Simulation summary

A 2D sheet of ZnSiS3 was studied in MACE-MPA-0 (machine-learned potential), where its ΔH_f equals -0.37 eV/atom.
cubic PbHfO3 (space group Pm-3m) (started as Pmmm) was studied in GGA-PBE, where its atomic volume equals 14.5 A^3/atom. In experiments on PbHfO3 (Pbam), the volume is 13.97 Å³/atom (diffraction).
Within r²SCAN, 4H-Ge (space group P63/mmc) (+2% biaxial strain in the (0001) plane) is found to have an atomic volume of 23.6 A^3/atom. Experimentally, unstrained Ge (Fd-3m) has a volume of 22.64 Å³/atom (298 K, diffraction).
Within PBE0, InGa2P3 (space group Imm2) (on the lattice of InGa2As3) is found to have a calculated bandgap energy of 2.25 eV.
KCuTeN2 (space group No. 115) was studied in GGA-PBEsol (remark: doubtful), where its DOS within ~0.2 eV of E_F equals 0.423 states/eV per atom.
Within vdW-DF-cx, GaAl2N2As (space group No. 4) (remark: doubtful: it includes the strain energy of another functional's geometry) is found to have a ΔH_f of -0.79 eV/atom.
ordered In0.8Al0.2P0.6As0.4 (space group No. 160) ((0001)-plane biaxial strain: -1.6%) was studied in MACE-MPA-0 (machine-learned potential), where its atomic volume equals 25.9 A^3/atom.
Within PW91, bcc Ba is found to have an atomic volume of 62.6 A^3/atom. As measured, Ba (Im-3m) has a volume of 63.44 Å³/atom (300 K, diffraction).